DFT results

Formula; Space group; System; Method; Remark; Result; lab value
(110)-oriented GaP surface; -; film thickness 5.8 Å; rSCAN; -; electron affinity (EA) 5.1 eV; electron affinity = 3.74 eV ((110) face, photoemission ionisation energy less the band gap)
(010)-oriented VW surface; No. 65; film thickness 6.6 Å; LDA; -; work function Φ 5.1 eV; -
BiSbSnTe4; -; neutral Sb vacancy (V(Sb)) in a sheet, 28 atoms per supercell; HSEsol; doubtful; "net spin magnetization integrated over the cell 0.000 μB; maximum local spin moment 0.000 μB"; -
(010)-oriented Al6As5P surface; No. 8; film thickness 12.1 Å; PBE+D3(BJ); -; theoretical band gap E_g 1.1 eV; -
CoSi2; -; slab cut parallel to the (110) plane, film thickness ~10 Å; GGA-PBEsol; -; "a-axis length 3.810 Å; lattice constant b 5.078 Å; mean nearest-neighbour (NN) spacing 2.270 Å; thickness t measured between outermost atomic centres 7.843 Å"; -
PbBr2; P-3m1; sheet, 2 layers; r²SCAN; -; ionization potential 7.2 eV; -
ordered Ga0.5Al1.5O3; No. 146; neutral Al vacancy (V(Al)) (site 2 of 3), relative to the pure elements, supercell of 40 atoms; GGA-PBE; doubtful: it includes the strain energy of another functional's geometry; formation energy 11.7 eV; -
GeSiP2; Cm; sheet, 3 layers; MACE-MPA-0+D3(BJ) (machine-learned potential); -; cleaving energy 0.5 J/m2; -
(11-20)-oriented ordered In0.5Ga0.5Bi surface; No. 166; film thickness 4.3 Å; PW91; doubtful: it includes the strain energy of another functional's geometry; γ_surf 0.3 J/m2; -
AuGa; -; slab cut parallel to the (001) plane, ≈13 Å thick, Ga → Zn substitution at the outermost Ga sites; RPBE; -; theoretical band gap E_g 0.0 eV; -
WSTe; R3m; sheet, 2 layers; PBE+D3(BJ); doubtful: the gap is so narrow that the bands may be crossed or inverted; theoretical direct band gap 0.432 eV; -
(100)-oriented In2N3Sc surface; No. 36; film thickness 5.3 Å; LDA; -; electron affinity (EA) 4.7 eV; -